Computed values

We ran LDA on AlS (aluminum monosulfide) [#194] and found that its volume is 21 Å³/atom.
When Co2S [Cmcm] is calculated with vdW-DF2, the volume is 15 Å³/atom.
When CaTiBr5 [#15] is calculated with PBEsol, the volume is 30 Å³/atom.
We ran SevenNet-l3i5 (machine-learned potential) on Y2Zr2O7 (yttrium zirconate) [#227] (under uniaxial strain of +1.2% in the [001] direction) and found that its volume is 14 Å³/atom.
When WAu4 [#139] is calculated with r2SCAN+D3(BJ)+SOC, the volume is 17 Å³/atom.
When pyrochlore-type indium disilicate (+2% (001) biaxial strain) is calculated with GAM, the volume is 10 Å³/atom. As measured, unstrained In2Si2O7 (C2/m) has a volume of 11.89 Å³/atom (300 K, diffraction).
When WMo3S4Se2Te2 [#156] (P3m1 ordering, 4% unlike pairs) is calculated with PET-OMat-S+D3(BJ) (machine-learned potential), the volume is 20 Å³/atom.
When Zr6CoSe2 [#189] is calculated with SevenNet-l3i5 (machine-learned potential), the volume is 20 Å³/atom.
We ran PBEsol on CaTl2Bi2 [I4/mmm] and found that its volume is 32 Å³/atom.
When Mo2OsTe4 [#2] is calculated with r²SCAN, the volume is 26 Å³/atom.
We ran LAK on Ba4PbSeI2 [#10] and found that its volume is 46 Å³/atom.
We ran r²SCAN on YSc2Al2N5 [#139] and found that its volume is 11 Å³/atom.
When Cu2CdGeS2Te2 [#40] (+2.4% (100) biaxial strain) is calculated with PBEsol, the volume is 24 Å³/atom.
When Sr4Hf4O11 [Amm2] is calculated with PBEsol, the volume is 14 Å³/atom.
We ran MACE-MPA-0 (machine-learned potential) on Y2InGa2P5 [#107] and found that its volume is 20 Å³/atom.
We ran Stillinger-Weber (force field) on ZnS (zinc(II) sulfide) [#156] and found that its volume is 20 Å³/atom. Experiment gives ZnS (4-layer polytype, P63mc) a volume of 19.81 Å³/atom (diffraction).
We ran r2SCAN-L on cubic titanium(IV) sulfide [#227] (+1% (110) biaxial strain) and found that its volume is 20 Å³/atom. Measurements on unstrained TiS2 (C2/m) find a volume of 39.12 Å³/atom (diffraction).
When CdGa4Sb4Se [#160] (-1.6% (0001) biaxial strain) is calculated with HSE06, the volume is 28 Å³/atom.
When LuInTe3 [Cmc21] is calculated with rev-vdW-DF2, the volume is 35 Å³/atom.
When HfNb2Si2C5 [#160] (-1.5% (0001) biaxial strain) is calculated with PET-OMAD-S (machine-learned potential), the volume is 13 Å³/atom.
We ran EAM (force field) on Ta6Pt7 [#166] and found that its volume is 17 Å³/atom.
We ran PBEsol on SrTi2HfO6 [#123] (at 6 gigapascals) and found that its volume is 11 Å³/atom.
When Sn4S3Te [#38] (-0.8% (100) biaxial strain) is calculated with optB88-vdW, the volume is 27 Å³/atom.
When Cd4Zn3S6Se [#160] is calculated with Stillinger-Weber (force field), the volume is 23 Å³/atom.